Within hybrid DFT (HSE06), scheelite-type PbWO4 (I41/a) (-0.5% uniaxial strain along [001]) is found to have a computed Eg of 4.51 eV. Experimentally, unstrained PbWO4 (I41/a) has a band gap of 4.7 eV (thermoluminescence and photocurrent).

FeRh4ZnCd2 (P4/mmm, no. 123) (same cell size and shape as FeRh4ZnIn2) was studied in HSE12, where its computed Eg equals 0.00 eV.

FrRbNaSb (P-3m1) was studied in B1WC, where its computed Eg equals 0.95 eV.

rock-salt InP was studied in WC, where its computed Eg equals 0.00 eV. As measured, InP (phase not stated) has a band gap of 1.35 eV (direct, approximate).

ScCo2Ga2 (I4/mmm) was studied in DFT-PBEsol, where its computed Eg equals 0.00 eV.

La4N2O3 (C2/m) (+1.6% biaxial strain in the (001) plane) was studied in hybrid DFT (HSE06), where its computed Eg equals 2.75 eV.

Cd4ZnO5 (R3m, no. 160) (at p = 8 GPa) was studied in hybrid DFT (HSE06), where its computed Eg equals 1.01 eV. When Cd0.8Zn0.2O (alloy, Fm-3m) is measured, the optical gap is 2.52 eV (film, Optical gap).

Ir3Al3Si (R-3m, no. 166) was studied in HISS, where its computed Eg equals 0.00 eV.